Ba3Sr3ZnIn2 (P-62m, No. 189)
functional: r2SCAN
magnitude of the Sr quadrupole coupling constant: 46.9 MHz
position of the highest-frequency peak in the strontium NQR spectrum: 7.81 MHz
Vzz(Zn): 4.26 ×10²¹ V/m²
quadrupole asymmetry parameter for zinc: 0.00
magnitude of the Zn quadrupole coupling constant: 12.6 MHz
position of the highest-frequency peak in the zinc NQR spectrum: 3.77 MHz

Sc3AuZn2 (P-3m1, No. 164)
functional: r2SCAN
average Bader charge of Sc: 1.53 e
average Bader charge of Au: -2.17 e
average Bader charge of Zn: -1.21 e

CaMg5Ag2 (Immm)
functional: r2SCAN
product of resistivity and electron mean free path along the least favourable axis: 13.0 ×10⁻¹⁶ Ω m²

Ag2Rh3O8 (C2/m)
functional: r2SCAN
remark: elastically unstable
mass per unit volume: 6.67 g/cm^3

KNaFeSi4O10 (P-1, No. 2)
functional: r2SCAN+U
E_form: -2.80 eV per atom

LaY (Pmmn, No. 59)
functional: r2SCAN
N(EF): 1.30 per eV per atom

Y6Pt2Al (Immm, No. 71)
functional: r2SCAN
mean Bader basin volume V_Bader of Y: 21.2 Å^3
mean Bader basin volume V_Bader of Pt: 34.1 Å^3
mean Bader basin volume V_Bader of Al: 42.0 Å^3

Sr2ZnTeO6 (C2/m)
functional: GW (G0W0 from r2SCAN)
calculated band-gap energy: 4.11 eV
expt.: band gap = 4.14 eV (powder, 298 K, diffuse reflectance)